Computed values

Compound, Space group, System, Functional, Remark, Result, measured
wurtzite MgO, P63mc, on the lattice of ZnO, GGA-PBE, -, calculated band gap 3.72 eV, "unstrained MgO (phase not stated): band gap 7.8 eV (bulk value, approximate)"
CaZnO2, No. 160, -, GGA-PBEsol, -, stiffness matrix element C13 70.06 GPa; stiffness matrix element C33 179.2 GPa; stiffness matrix element C44 5.69 GPa; VRH Poisson's ratio 0.424, -
Li2AuGa, No. 216, at a pressure of 5 GPa, r²SCAN, -, mean atomic volume 13.8 Å3/atom, Li2AuGa (F-43m) at ambient pressure: volume 14.81 Å³/atom (diffraction)
CdI2-type magnesium iodide, -, -, r²SCAN+D3(BJ), -, mean atomic volume 34.4 Å3/atom, "volume 34.18 Å³/atom (150 K, diffraction)"
MoSSe, -, sheet, GGA-PBEsol, -, a-axis length 3.203 angstrom; mean nearest-neighbour distance 2.435 angstrom; geometric thickness (center to center of the outermost atoms) 3.225 angstrom, -
α-quartz germania, -, -, GGA-PBE, without LO-TO splitting, ω_max(Γ) 882 cm-1, highest zone-centre phonon 960 cm⁻¹ (Raman)
TaNb2AsO10, No. 6, -, HSE06@PBE, -, calculated smallest direct gap 2.361 eV, -
Ti3Nb2C2N3, No. 160, +0.75% equibiaxial strain in (0001), GGA-PBE, -, mean atomic volume 10.4 Å3/atom, -
cubic LAO, No. 221, -1.5% equibiaxial strain in (110), GGA-PBEsol, -, calculated smallest direct gap 3.325 eV, "unstrained LaAlO3 (R-3c): band gap 5.6 eV (single crystal, optical measurement)"
Co3Pd2Ge2Si3, No. 65, at a pressure of 8 GPa, GGA-PBEsol, -, largest Ge–ligand distance in the first coordination shell 2.706 angstrom; volumetric change -8.756 %, -
wurtzite indium(III) nitride, -, -, GGA-PBE, -, modulus of rigidity (Hill average) 51.02 GPa; E_Hill 133.1 GPa; stiffness matrix element C11 187.0 GPa; stiffness matrix element C12 84.80 GPa; stiffness matrix element C13 71.72 GPa; stiffness matrix element C33 191.0 GPa, "C12 104 GPa (wurtzite, 300 K); InN (P63mc): C11 225 GPa (film, grazing-incidence inelastic x-ray scattering), C13 108 GPa (film, grazing-incidence inelastic x-ray scattering), C33 265 GPa (film, grazing-incidence inelastic x-ray scattering)"
Y2Ge2O5, P-3m1, -, rVV10, -, lowest zone-center optical phonon frequency (negative if imaginary) -184.0 cm-1, -